Computed values

HSE06 gives CoAgTe₄ in P2/m, No. 10 a volume per atom of 25.8 Å³/atom.

PBEsol gives In₆AlAsSb₆ in Imm2, No. 44 a volume per atom of 32.7 Å³/atom.

r2SCAN predicts that La₂RhC in Immm, No. 71 has a volume per atom of 26.8 Å³/atom.

PET-OMat-S (machine-learned potential) gives CsNa₂BiBr₆ in R3, No. 146 ((0001)-plane biaxial strain: +1.2%) a volume per atom of 37.9 Å³/atom.

r2SCAN predicts that HfZr2Cu in P4/mmm (+0.8% biaxial strain in the (001) plane) has a volume per atom of 20.1 Å³/atom.

PBEsol gives MgSc₂In in Cmcm, No. 63 a volume per atom of 21.8 Å³/atom.

HSE06 gives CsRbSeF6 in P3m1 a volume per atom of 18.6 Å³/atom.

PBEsol+D3(BJ) gives CsSnF₂Br in Cm, No. 8 (+0.75% [010] uniaxial strain) a volume per atom of 27.2 Å³/atom.

PBEsol gives KLiSe₆At₂ in R3, No. 146 a volume per atom of 35.7 Å³/atom.

r2SCAN predicts that rock-salt BaTe in Fm-3m has a volume per atom of 44.0 Å³/atom. When it is measured, the volume is 42.62 Å³/atom (diffraction).

r2SCAN+rVV10 predicts that SrPd4O8 in R-3m has a volume per atom of 14.8 Å³/atom.

EAM (force field) gives Pt₅Ni in P4/mmm, No. 123 a volume per atom of 14.2 Å³/atom.

r2SCAN-L gives ZrNi₂Si₂ in I4/mmm, No. 139 (under an applied pressure of 10 GPa) a volume per atom of 13.0 Å³/atom. In experiments on ZrNi2Si2 (I4/mmm) at ambient pressure, the volume is 13.61 Å³/atom (diffraction).

LDA predicts that CSi₇ in Pmm2, No. 25 has a volume per atom of 16.9 Å³/atom.

r2SCAN gives Ga₂AlP₂Sb in P3m1, No. 156 (under an applied pressure of 6 GPa) a volume per atom of 21.4 Å³/atom.

rev-vdW-DF2 gives TiW₂Sb in P4₂/mmc, No. 131 a volume per atom of 16.9 Å³/atom.

OFR2 gives ScAgSn in F4̄3m, No. 216 a volume per atom of 22.2 Å³/atom. Measurements on ScAgSn (P-62m) find a volume of 20.94 Å³/atom (293 K, diffraction).

PET-OMAD-S (machine-learned potential) predicts that Cu3P in P63/mmc has a volume per atom of 12.2 Å³/atom. In experiments on Cu3P (P63cm), the volume is 12.61 Å³/atom (diffraction).

PET-OMat-S (machine-learned potential) gives Ni2In in Fd-3m a volume per atom of 14.0 Å³/atom. Experiment gives Ni2In (P63/mmc) a volume of 12.97 Å³/atom (diffraction).

PBEsol gives Tl₂SnCd₂Te₄ in C2/m, No. 12 a volume per atom of 31.8 Å³/atom.

LDA predicts that Ti₃MgC in Pm3̄m, No. 221 has a volume per atom of 14.6 Å³/atom.

vdW-DF predicts that Ge₅C in P3m1, No. 156 has a volume per atom of 21.7 Å³/atom.

HSE06 gives KLiCu₂Br₄ in I222, No. 23 (+0.5% [010] uniaxial strain) a volume per atom of 29.5 Å³/atom.

r2SCAN predicts that PbBi2HfO6 in R3 has a volume per atom of 15.7 Å³/atom.

LDA predicts that CdSbBr in P2₁/m, No. 11 (remark: doubtful: this method may have relaxed the cell to another structure than the given one) has a volume per atom of 29.2 Å³/atom.

r2SCAN predicts that fcc Al (-3.6% [111] uniaxial strain) (remark: doubtful: the k-mesh, or the interpolation on it, may be too coarse) has a volume per atom of 15.6 Å³/atom. As measured, unstrained Al (Fm-3m) has a volume of 16.41 Å³/atom (diffraction).

PBEsol predicts that TiSiO₄ in F4̄3m, No. 216 has a volume per atom of 20.6 Å³/atom.

MS0 gives HfAuIn in F4̄3m, No. 216 ((001)-plane biaxial strain: +2%) a volume per atom of 22.1 Å³/atom.

BEEF-vdW gives Rb₂MgO₂ in Ibam, No. 72 a volume per atom of 20.4 Å³/atom.

rev-vdW-DF2 predicts that Li₂Ga₂SeSTe₂ in P1, No. 1 has a volume per atom of 25.9 Å³/atom.

rev-vdW-DF2 predicts that Sb2S2Se in R-3m (at 2 GPa) has a volume per atom of 24.1 Å³/atom.

PBEsol predicts that Sc₂CaSnO₆ in R3, No. 146 has a volume per atom of 12.3 Å³/atom.